Simulation summary

tetragonal Ag₂LaO₄ [I4₁/a, #88], neutral Heᵢ, 28-atom cell, from the pure elements by r2SCAN meta-GGA => defect formation energy 2.08 eV
corundum-type indium oxide(0001) surface [R-3c, #167], 4.9 Å film by GW (G0W0@r²SCAN) => calculated minimum direct energy gap 3.217 eV; vs measured: bulk In2O3 (cubic bixbyite, Ia-3): band gap = 2.9 eV
rhombohedral AuMn₂C(11-20) surface [R-3m, #166], 8.6 Å film by MACE-MPA-0 (machine-learned potential) => surface energy 1.91 J/m²
cubic CrSc₂H₆ [Fm-3m, #225], Mn_Cr, 1 in 4 by PET-OMat-S (machine-learned potential) => substitution energy -0.53 eV
zincblende SiGe, Be_Si, 1 in 16 by HSE06 hybrid DFT => calculated maximum gap around the Fermi energy 0.880 eV, calculated HOMO-LUMO energy gap ΔE_HL 0.000 eV; vs measured: Si0.5Ge0.5 (alloy, amorphous): optical gap = 1.43 eV (film, hydrogenated a-Si,Ge:H, about 50 at.% Ge, magnetron sputtered, Tauc plot)
SnAlBaH, thin (11-20)-oriented layer, about 11 Å thick (on the ordered crystal's own axes) by HISS => conduction band minimum below the vacuum level 3.44 eV
trigonal Pt₂Hf₂S₃Se₅ [P3m1, #156], Zr_Hf (site 2 of 2), 1 in 8 by HISS => calculated maximum gap around the Fermi energy 0.868 eV, calculated HOMO-LUMO energy gap ΔE_HL 0.868 eV
tetragonal ZrScTe(0 0 1) surface [P4/nmm, #129], 7.9 Å film by r2SCAN meta-GGA => surface energy 1.10 J/m²
rhombohedral CuAg₆ [R-3, #148] by vdW-DF2 (remark: doubtful: it includes the strain energy of another functional's geometry) => enthalpy of formation 0.15 eV/atom
orthorhombic SnGa₄Pd₃Ba₂ [C222, #21], Sr_Ba, 1 in 6 by AM05 => density of states N(E) averaged over approximately E_F ± 0.4 eV 0.490 states/eV per atom
HfTi2SnS8 [C2/m], As substituting for S (next to 1 Hf and 2 Ti), 1 in 32 by DFT-LDA => density of states N(E) averaged over approximately E_F ± 0.4 eV 0.292 states/eV per atom
rhombohedral Zn₄MgS₃Te₂(11-20) surface [R3m, #160], 4.0 Å film by DFT-LDA (remark: doubtful: it includes the strain energy of another functional's geometry) => surface energy 0.37 J/m²
Zr4ZnN3 [P63/mmc], Ni substituting for Zn, 1 in 6 by HSE06 hybrid DFT => density of states N(E) averaged over approximately E_F ± 0.4 eV 0.331 states/eV per atom
hexagonal NiCo [P-6m2, #187] by DFT-LDA => magnetic moment 1.12 Bohr magnetons per atom; vs measured: Co0.5Ni0.5 (alloy, fcc, Fm-3m): saturation moment per atom = 1.173 μB (298 K)
CdHgZn2Se4 [Pm] by HSE12 => calculated band-gap energy 1.65 eV
hexagonal RuTa₂N₃(10-10) surface [P-62m, #189], 13.3 Å film by mBEEF (remark: doubtful: it includes the strain energy of another functional's geometry) => surface energy 2.82 J/m²
monoclinic Cu₅Ni₄Co(1 1 0) surface [C2/m, #12], 10.1 Å film by HSE06 hybrid DFT => density of states N(E) averaged over approximately E_F ± 0.2 eV 0.229 states/eV per atom, degree of spin polarisation around E_F 2.41 %, maximum local spin moment 2.032 μ_B
monoclinic Pt₃SrP [C2/m, #12], Pd_Pt (12-fold site), 1 in 18 by HSE06 hybrid DFT (remark: doubtful: it includes the strain energy of another functional's geometry) => substitution energy -0.10 eV
orthorhombic Pt₇Co₂ [Fmmm, #69], Ir_Co, 1 in 6 by DFT (PBEsol) => density of states N(E) averaged over approximately E_F ± 0.4 eV 1.167 states/eV per atom, degree of spin polarisation around E_F -29.09 %, net magnetic moment of the simulation cell (spin only) 17.17 μ_B, maximum local spin moment 2.103 μ_B
monoclinic Mo₃Ta₄(1 0 0) surface [C2/m, #12], 5.1 Å film by r²SCAN+rVV10 => workfunction 4.32 eV
tetragonal Ru₂EuP₂ [I4/mmm, #139], neutral Bᵢ, 25-atom cell by DFT (PBEsol) => largest host-atom relaxation distance 0.995 angstrom
monoclinic ScGa₃Y₂N₆ [C2, #5] by BEEF-vdW => harmonic mean of the directional hole effective masses 0.440 m₀
YbAu2 [I4/mmm], (110) surface, 10.3 Å film by r²SCAN+D4 (remark: doubtful) => density of states N(E) averaged over approximately E_F ± 0.2 eV 0.273 states/eV per atom
rhombohedral MnPbNa₂Cl₆ [R3, #146], neutral V_Na (site 1 of 2), 30-atom cell by MGGAC => net magnetic moment of the simulation cell (spin only) 14 μ_B, maximum local spin moment 4.602 μ_B